Computed values

Compound, Symmetry, Case, measured, Theory, Remark, Net moment [μB per atom]
PtCo2Fe, Fm-3m, using the FeCo2Ge cell parameters, -, DFT-PBE, -, 1.63
CoMoGe, P-62m, using the TiCoGe cell parameters, -, DFT-PBEsol, -, 0.36
ScLaBiRuO6, R3, -, -, DFT-PBEsol, -, 0.10
FeBiO2S, P4mm, -, -, HSEsol, not the ground state, 1.00
Ni3CdCs4F12, R-3m, "(0001) biaxial strain, ε = +1.2%", -, DFT-r2SCAN, -, 0.30
Fe4YGd3O12, Pm, -, -, PBE+U, -, 0.35
Ni2In-type NiMnGe, -, -, -, RPBE, -, 1.04
PtVS2Se2, Pm, -, -, PBE+D3(BJ), -, 0.16
CuInCo, P3m1, -, -, optB88-vdW, -, 0.00
Fe2LaBaO6, Fm-3m, -, -, DFT-PBEsol, -, 0.65
Fe4Co, R-3m, -, -, BLYP, -, 2.35
GdK3P2O8, P2_1/m, -, "saturation moment per atom = 0.4807 μB (powder, in a saturating field, 1.8 K, saturation of M(H) up to 7 T)", PBE+U, -, 0.50